Computed values

DFT (PBEsol) gives La6As3P (Cm, #8) (+1.5% uniaxial deformation along [100]) a volume of 32.2 Å^3/atom.
r²SCAN+SOC gives MoPt3 (Pmmn) a volume of 15.2 Å^3/atom.
SevenNet-l3i5 (machine-learned potential) gives CsNa5H4F2 (Cmmm, #65) a volume of 17.7 Å^3/atom.
HSE06 hybrid DFT predicts that PbZn3O4 (P-4m2, #115) has a volume of 13.9 Å^3/atom.
r²SCAN+SOC predicts that TlCu2NbS4 (Ama2) has a volume of 23.5 Å^3/atom.
mBEEF gives MgZn5O6 (P-3m1, #164) (12 GPa) a volume of 9.3 Å^3/atom.
DFT (PBEsol) gives CaH2CdO2Cl2 (P3m1, #156) a volume of 15.1 Å^3/atom.
r2SCAN meta-GGA gives Mg2Zn5Te7 (R3m, #160) a volume of 30.0 Å^3/atom.
PET-MAD-S 1.6 (machine-learned potential) predicts that Cs2NaRhCl6 (Fm-3m, #225) has a volume of 27.2 Å^3/atom.
PET-OMAD-S (machine-learned potential) gives GaAl2As3 (I-4m2) (+2.4% biaxial strain in the (110) plane) a volume of 23.4 Å^3/atom.
HISS gives YTa2Ru3 (P4/mmm, #123) a volume of 17.1 Å^3/atom.
r2SCAN meta-GGA gives molybdenum dinitride (P6_3/mmc, #194) (2.5 GPa) a volume of 9.4 Å^3/atom.
BLYP gives cobalt diantimonide (I4/mcm, #140) a volume of 21.3 Å^3/atom.
r2SCAN meta-GGA gives Ta8Al (I4/mmm, #139) a volume of 17.8 Å^3/atom.
HISS predicts that PdAu (R-3m, #166) has a volume of 16.2 Å^3/atom.
SevenNet-l3i5 (machine-learned potential) gives Sr2TiRuO6 (I4/m, #87) a volume of 12.4 Å^3/atom.
HSE06 hybrid DFT predicts that HfZr2TiO8 (Cmm2, #35) has a volume of 12.1 Å^3/atom.
r²SCAN+D3(BJ) predicts that Cs2SeI4 (I4/mmm, #139) ((001) in-plane biaxial strain of -1.2%) has a volume of 50.0 Å^3/atom.
MACE-MPA-0+D3(BJ) (machine-learned potential) gives MgZnO2 (C2/m) (-1% uniaxial strain along [010]) a volume of 9.6 Å^3/atom.
PET-OMAD-S+D3(BJ) (machine-learned potential) predicts that platinum(IV) sulfide (P6_3mc, #186) ((0001) in-plane biaxial strain of +1.6%) (remark: doubtful: it relaxed to a cell whose proportions differ from the given one's by over 8%) has a volume of 17.5 Å^3/atom. When unstrained PtS2 (P-3m1) is measured, the volume is 18.26 Å³/atom (diffraction).
DFT (PBEsol) predicts that LiLaCoAl2 (P4/mmm) has a volume of 18.9 Å^3/atom.
r2SCAN meta-GGA predicts that Au2Cu2Sn (I4mm, #107) has a volume of 16.4 Å^3/atom.
DFT (PBEsol) gives Rb2KNaPt2C4 (Cm, #8) a volume of 23.7 Å^3/atom.
DFT (PBEsol) gives Zn2NiCu (P4/mmm, #123) a volume of 11.9 Å^3/atom.
DFT (PBEsol) gives Cd5ZnS4Se2 (Pmm2, #25) a volume of 24.8 Å^3/atom.
DFT (PBEsol) predicts that magnesium germanium nitride (Cm, #8) has a volume of 11.8 Å^3/atom.
PET-OMAD-S (machine-learned potential) gives MgZr2N (C2/m, #12) (remark: doubtful) a volume of 17.5 Å^3/atom.
DFT (PBEsol) predicts that HfNb3PtIn (P1, #1) has a volume of 17.9 Å^3/atom.
r2SCAN meta-GGA gives Li2RhIn (F-43m, #216) a volume of 15.4 Å^3/atom.
GFN1-xTB (tight binding) gives SnSi2Ge3 (Cm, #8) ((001) in-plane biaxial strain of +2%) a volume of 25.0 Å^3/atom.
HSE06 hybrid DFT predicts that GePb3 (I-42d, #122) has a volume of 36.5 Å^3/atom.
HSEsol predicts that zinc-blende GaN (F-43m) (at 4 GPa) has a volume of 10.9 Å^3/atom. As measured, GaN (P63mc) at ambient pressure has a volume of 11.52 Å³/atom (diffraction).